Calculations on Hf3Cu2 (space group I4/mmm) (at 4 GPa) with r2SCAN+rVV10 yield a mean atomic volume of 17.1 Å3/atom. With MACE-MPA-0 (machine-learned potential), we obtain for LiLuSTe (space group P3m1) a VRH shear modulus G of 18.01 GPa, a VRH-averaged elastic modulus E of 46.96 GPa, an elastic constant C11 of 81.61 GPa, an elastic constant C12 of 28.07 GPa, an elastic constant C13 of 21.86 GPa and an elastic constant C33 of 58.65 GPa. Calculations on BNbO₄ (space group I4₁/amd) with PET-OMAD-S (machine-learned potential) yield a mean atomic volume of 8.8 Å3/atom. As measured, it has a volume of 8.81 Å³/atom (diffraction). With HSE06 hybrid DFT, we obtain for In₃AlP₃Sb (space group Pmm2) (+2% biaxial strain in the (100) plane) a wavenumber of the lowest-lying optical phonon at the Brillouin zone centre (negative if imaginary) of 64.79 cm^-1. With LC-ωPBE, we obtain for beta-ZrMo₂O₈ a calculated Eg (direct) of 9.932 eV. Calculations on Al₂Se₂S (space group Cm) with rVV10 (remark: without LO-TO splitting) yield a highest Γ-point phonon frequency of 431 cm^-1. With DFT (PBEsol), we obtain for Ba2CN2BrI (space group Cm) a mean atomic volume of 27.7 Å3/atom. With SevenNet-l3i5 (machine-learned potential), we obtain for ZrVAs (space group I4/mmm) a VRH shear modulus G of 64.19 GPa, a VRH-averaged elastic modulus E of 170.0 GPa, an elastic constant C11 of 209.0 GPa, an elastic constant C12 of 138.1 GPa, an elastic constant C13 of 117.1 GPa and an elastic constant C33 of 300.3 GPa. Calculations on Ga₇AlAs₇P (space group R3m) with DFT-LDA (remark: doubtful: it includes the strain energy of another functional's geometry) yield a formation energy of -0.36 eV atom⁻¹. Calculations on Pt5In (space group P-62m) with r2SCAN+SOC yield a mean atomic volume of 16.0 Å3/atom. Calculations on ordered TiSi₀.₅Ge₀.₅ (space group P2/m) with N12 yield a mean atomic volume of 14.7 Å3/atom. With HSE12, we obtain for Mg₄SSeTe₂ (space group P3m1) a mean atomic volume of 28.6 Å3/atom.